First-principles data

formula, symmetry, system, theory, remark, result, experimental value
tetragonal PbSiC2, "P-4m2, no. 115", using the SnSiC2 cell parameters, GW (G0W0@LDA), -, theoretical bandgap energy 1.7 eV, -
orthorhombic ZrSi2O6, "C222, no. 21", uniaxially strained by +2% along [100], HSE06@PBE, -, theoretical bandgap energy 6.7 eV, -
rhombohedral MoSTe, "R3m, no. 160", (0001) in-plane biaxial strain of -2.4%, HSE06@PBE, -, theoretical smallest valence-to-conduction band gap at the same k-point 1.766 eV, -
monoclinic WZrS2Te2, "Pm, no. 6", -, LDA, doubtful: it includes the strain energy of another functional's geometry, enthalpy of formation -0.8 eV/atom, -
tetragonal YBaCuMnO5, "P4mm, no. 99", -, CHGNet 0.3.0 (machine-learned potential), -, B0 103 GPa, -
LaRu2BiO6, R32, -, WC, -, mean atomic volume 12 Å³/atom, -
orthorhombic SbB5P6, "Amm2, no. 38", -, r2SCAN+rVV10, -, density of states within about 0.4 eV of the Fermi energy 0.270 states/eV per atom, -
monoclinic PbGeSi4N8, "Pm, no. 6", -, PET-OMat-S (machine-learned potential), -, B0 154 GPa, -
α-Ti3Au, -, -, PBE, -, B0 134 GPa, -
monoclinic calcium cadmium iodide CaCdI4, "C2/m, no. 12", -, PET-OMat-S+D3(BJ) (machine-learned potential), -, B0 14 GPa, -
half-Heusler titanium cobalt antimonide, "F-43m, no. 216", (111) in-plane biaxial strain of -2.4%, PBE, -, frequency of the lowest Γ-point optical mode (negative values denote imaginary frequencies) 234.6 cm-1; mean electronic dielectric constant ε∞ 20.09; zero-frequency electronic refractive index (directional average) 4.483, -
monoclinic Pb2Sn4SSe5, "Cm, no. 8", uniaxially strained by -1% along [001], r2SCAN, -, lattice parameter along the a axis 22.18 angstrom; unit-cell edge length b 4.270 angstrom; c lattice constant 7.479 angstrom; crystallographic density Dx 6.533 g/cm^3; average distance from each atom to its closest neighbor 2.875 angstrom; smallest first-neighbour distance of sulfur 2.718 angstrom, -
beta-silicon nitride, -, uniaxially strained by +1% along [0001], HSE06, -, theoretical bandgap energy 5.5 eV, unstrained Si3N4 (amorphous): band gap = 5.0 eV (approximate value)
rhombohedral silver copper oxide AgCu3O2, "R-3m, no. 166", -, PBEsol, without LO-TO splitting, maximum zone-center phonon frequency (no LO-TO splitting) 620 cm-1, -
rock-salt cesium chloride, "Fm-3m, no. 225", external pressure of 4 GPa, PBE+D3(BJ), -, theoretical smallest valence-to-conduction band gap at the same k-point 5.073 eV, CsCl (Pm-3m) at ambient pressure: band gap = 8.2 eV
tetragonal manganese dioxide, "P42nm, no. 102", uniaxially strained by +0.5% along [110], r2SCAN, -, mean atomic volume 9 Å³/atom, unstrained MnO2 (P42/mnm): volume = 9.25 Å³/atom (diffraction)
NaCl-type beryllium sulfide, -, -, r2SCAN, -, mean atomic volume 12 Å³/atom, -
cubic K2TlIn intermetallic, "F-43m, no. 216", -, PET-OMat-S (machine-learned potential), -, isotropic shear modulus μ (Hill approximation) 3.19 GPa; isotropic Young's modulus in the Voigt–Reuss–Hill (VRH) scheme 8.85 GPa; elastic constant C11 18.86 GPa; elastic constant C12 10.51 GPa; elastic constant C44 2.66 GPa; Hill-averaged Poisson ratio 0.389, -
BaSrHf2O6, P4/mmm, +1.6% biaxial strain in the (110) plane, PBEsol, -, electron band mass 0.47 mₑ, -
orthorhombic strontium lanthanum copper oxide SrLaCuO4, "Cmmm, no. 65", (001) in-plane biaxial strain of -1.6%, PET-OMAD-S (machine-learned potential), -, ΔE vs. the undeformed cell 4.360 meV per atom; mean in-plane stress σ∥ (positive = tensile) -3.376 GPa, -
monoclinic gadolinium hafnium fluoride GdHfF7, "P21, no. 4", -, PBE+U, -, enthalpy of formation -4.3 eV/atom, -
MgSn2Cd2S5, Imm2, +0.8% biaxial strain in the (010) plane, PBEsol, -, density of states within about 0.2 eV of the Fermi energy 0.135 states/eV per atom; ΔE vs. the undeformed cell 1.121 meV per atom; mean in-plane stress σ∥ (positive = tensile) 1.205 GPa, -
tin monoxide, -, "2D form, uniaxial ΔL/L0 = +2% along the in-plane direction orthogonal to a shortest lattice vector", WC, -, theoretical smallest valence-to-conduction band gap at the same k-point 2.714 eV, -
monoclinic YLuSi2O7, "C2, no. 5", -, PBE, -, electron band mass 0.48 mₑ, -
monoclinic molybdenum iron nitride Mo3FeN4, "P2/m, no. 10", "uniaxial [010] strain of +3%, laterally clamped", PBE, -, average distance from each atom to its closest neighbor 2.145 angstrom; smallest first-neighbour distance of nitrogen 2.134 angstrom; distance from nitrogen to the furthest atom in its first coordination sphere 2.205 angstrom, -
trigonal zirconium tin sulfide ZrSnS4, "P-3m1, no. 164", -, r2SCAN+rVV10, -, hole conductivity effective mass (directional harmonic mean) 0.769 mₑ, -
cadmium telluride, -, uniaxially strained by +2.4% along [111], bond-order (force field), -, mean atomic volume 34 Å³/atom, unstrained CdTe (F-43m): volume = 34.01 Å³/atom (diffraction)
tetragonal vanadium niobium oxide VNbO4, "I41md, no. 109", antiferromagnetic order between adjacent (001) planes, r2SCAN, doubtful: it includes the strain energy of another functional's geometry, ΔE with respect to the FM-initialized state 63.79 meV per V atom, -
monoclinic tin silicide Sn5Si6, "C2/c, no. 15", external pressure of 6 GPa, PBE, -, mean atomic volume 21 Å³/atom, -
rhombohedral Ru2Co4InAl intermetallic, "R-3m, no. 166", -, PBE, doubtful, density of states within about 0.2 eV of the Fermi energy 0.682 states/eV per atom; spin polarization around the Fermi energy -25.49 %, -
rhombohedral barium iron titanium oxide BaFe2TiO6, "R3, no. 146", uniaxially strained by -1% along [0001], r2SCAN, -, lattice parameter along the a axis 5.355 angstrom; c lattice constant 14.15 angstrom; crystallographic density Dx 5.568 g/cm^3; average distance from each atom to its closest neighbor 2.010 angstrom; smallest first-neighbour distance of oxygen 1.922 angstrom; distance from oxygen to the furthest atom in its first coordination sphere 2.195 angstrom, -
tetragonal tantalum arsenide, "I41md, no. 109", -, PBEsol, -, elastic constant C44 88.79 GPa, -